Simulation summary

Within HSE06, a sheet of BiSbSTe2 is found to have a calculated band gap E$_g$ of 1.73 eV.
Within HSE06@PBE, Al$_2$GaN$_3$ [Cm, No. 8] (Cm order with 50% unlike pairs) is found to have a calculated band gap E$_g$ of 4.71 eV. In experiments on Al2GaN3 (alloy, P63mc), the band gap is 4.87 eV (film, optical transmittance and reflectance).
Within PBE+D3(BJ), a 2D slab of SnZn$_2$Br$_6$ is found to have an E$_{vac}$ − E$_{CBM}$ of 3.73 eV.
Hf$_2$AlAgO$_6$ [P4/mmm, No. 123] was studied in PBE, where its density equals 7.327 g cm⁻³, its mean distance to the closest neighbouring atom equals 2.172 Å, its unit cell dimension a equals 4.032 Å, its unit-cell parameter c equals 8.195 Å and its average distance from the Hf site to its 6 nearest neighbors equals 2.054 Å.
Within PBEsol, Na [Im$\bar{3}$m, No. 229] is found to have a density of 1.051 g cm⁻³, a mean distance to the closest neighbouring atom of 3.614 Å, a unit cell dimension a of 4.173 Å and an average distance from the Na site to its 8 nearest neighbors of 3.614 Å. When it is measured, the density is 970 kg/m³ (at STP) and a = 4.24 Å (bcc).
Within AM05, CoPd [R$\bar{3}$m, No. 166] (-2.25% biaxial strain in the (0001) plane) (remark: not the ground state) is found to have a magnetic moment per atom of 0.00 μB per atom. Measurements on unstrained CoPd (phase not stated) find a saturation moment per atom of 1.16 μB.
Within PBE, LiSbSe$_2$ [Cm, No. 8] (remark: doubtful: the gap is so narrow that the bands may be inverted) is found to have an electron band mass of 0.07 mₑ.
Within PBEsol, ordered Hf$_{0.5}$Zr$_{0.25}$Ti$_{0.25}$O$_2$ [Cm, No. 8] (-3% biaxial strain in the (010) plane) is found to have a mean atomic volume of 12.8 Å^3/atom.